nickeline (nickel monoarsenide) (space group P63/mmc) by r²SCAN => calculated band gap 0.00 eV [observed: band gap 0 eV (niccolite, metallic, no gap)]
InGa2P3 (space group Cmc21) by GGA-PBEsol => calculated band gap 1.08 eV
Co3PdGe4 (space group C2/m) by GGA-PBE => calculated band gap 0.00 eV
CdZn3O4 (space group P3m1), (11-20) surface, 8.2 Å film by HSE06@PBE => calculated band gap 2.49 eV [observed: CdZn3O4 (alloy, P63mc): band gap 2.46 eV (film, near-band-edge luminescence)]
Bi4Se3S2Te (space group Cm) by PBE+D3(BJ) => calculated band gap 0.22 eV
H4NBr(110) surface (space group P-43m), d_slab = 5.6 Å by PBE0@PBE => calculated band gap 5.71 eV
NaLiCl2 (space group R-3m), (11-20) surface, 9.4 Å film by HSE06@PBE => calculated band gap 5.92 eV
Ti2MnOs (space group Fm-3m) by RPBE => calculated band gap 0.00 eV